Crystal; Space group; Method; Mean atomic volume [Å3/atom]; experiment
KNi2S2; I4/mmm; LDA; 16.3; volume 18.44 Å³/atom (diffraction)